compound; space group; theory; remark; mh* (harmonic average over directions) [mₑ]; measured
Cd3 S3 Se2 Zn2; Cm; r2SCAN; -; 0.332; -
3R-molybdenum(IV) sulfide; R3m; rev-vdW-DF2; -; 0.759; MoS2 (2H, P63/mmc): hole mass 0.8 m_e (in the basal plane, 20 K, ARPES)
Ca1 Hf2 O6 Pb1; Pmm2; PBE; doubtful; 2.139; -
N5 Sc4 Y1; Immm; r²SCAN+rVV10; -; 0.358; -